Computed values

Al₂In₄P₂As₃Sb [P1, #1]
functional: DFT-PBEsol
remark: doubtful: the gap is so narrow that the bands may be inverted
hole mass (harmonic mean over directions): 0.108 m_e

P-AuBr, 2D slab, 1L
functional: r²SCAN+D3(BJ)
remark: doubtful
hole mass (harmonic mean over directions): 0.523 m_e

bismuthinite (Bi₂S₃) [Pnma, #62], 2D slab, 2-layer
functional: DFT (LDA)
hole mass (harmonic mean over directions): 0.987 m_e

Zn₇CdS₂Se₂Te₄ [Pm, #6]
functional: DFT-PBEsol
hole mass (harmonic mean over directions): 0.189 m_e
energy of mixing from Cd4SSeTe2 and Zn4SSeTe2 in the R3m structure: 7.196 meV/atom

ordered In₀.₇₅Ga₀.₂₅Te [Pm, #6], 2D slab, 3-layer
functional: PBE+D3(BJ)
hole mass (harmonic mean over directions): 0.859 m_e

CsPbIBr2 [P4/mmm]
functional: DFT (LDA)
hole mass (harmonic mean over directions): 0.145 m_e

ordered AlP₀.₅As₀.₅ [R3m, #160]
functional: AM05
hole mass (harmonic mean over directions): 0.283 m_e

3R-WS₂
functional: LDA (VWN)
hole mass (harmonic mean over directions): 0.620 m_e
experimental value: WS2 (single layer, P63/mmc): hole mass = 0.39 m_e (monolayer, film, 300 K, parabolic fit of ARPES bands)

KNa₂Cl₃ [Immm, #71]
functional: PBE+D3
hole mass (harmonic mean over directions): 1.491 m_e

MoSeTe [P6₃mc, #186]
functional: DFT (LDA)
hole mass (harmonic mean over directions): 1.164 m_e
shear modulus (Hill average): 36.27 GPa
Young's modulus (Hill average): 87.69 GPa
elastic constant C11: 163.4 GPa
elastic constant C12: 40.15 GPa

SrPbNiWO₆ [F4̄3m, #216]
functional: SCAN
hole mass (harmonic mean over directions): 0.678 m_e
largest spin moment on one atom: 1.698 μB

HfSnO₄ [P4̄m2, #115]
functional: DFT (LDA)
hole mass (harmonic mean over directions): 1.706 m_e